Calculated properties

hybrid DFT (HSE06) predicts that HgCd3S2Se2 in R3m has a computed direct band gap of 0.980 eV.
GW (G0W0@r2SCAN) gives Hg4PbS5 in Imm2 a computed direct band gap of 1.507 eV.
GW (G0W0@r2SCAN) predicts that GaInSc2N4 in P3m1 has a computed direct band gap of 2.477 eV.
DFT (r2SCAN) predicts that Ag2HgSiSTe3 in Cm has a computed direct band gap of 0.653 eV.
hybrid DFT (HSE06) predicts that ordered AlAs0.25Sb0.75 in R3m has a computed direct band gap of 1.094 eV, a hole eff. mass (directional harmonic avg.) of 0.215 m0, a G_H of 34.66 GPa, a Young's modulus (Voigt–Reuss–Hill average) of 87.10 GPa, an elastic modulus C11 of 110.6 GPa and an elastic modulus C12 of 35.94 GPa.
DFT (r2SCAN) gives tetragonal lead(II) titanate (under biaxial strain of +3% in the (100) plane, other dimensions fixed) a computed direct band gap of 3.232 eV.
DFT (r2SCAN) predicts that MgZrO3 in R-3 (on the lattice of MgTiO3) has a computed direct band gap of 5.134 eV.
hybrid DFT (HSE06) gives ordered Mg0.2Cd0.8O in I4/m a computed direct band gap of 2.615 eV.
DFT (LDA) predicts that BaSeBr in Immm (uniaxially strained by -4.5% along [010]) has a computed direct band gap of 1.464 eV.
mBEEF gives Ti3La4O12 in R-3 (under biaxial strain of -1.2% in the (11-20) plane) a computed direct band gap of 3.401 eV. Experimentally, unstrained Ti3La4O12 (R-3) has a band gap of 3.95 eV (powder, diffuse reflectance onset).
DD-RSH-CAM predicts that ordered Ba0.25Ca0.75Se in P4/mmm (at 2 GPa) has a computed direct band gap of 3.368 eV.
GW (G0W0@r2SCAN) predicts that Cs2H2FBr3 in Fmm2 (in the unit cell of Cs2H2FCl3) has a computed direct band gap of 6.685 eV.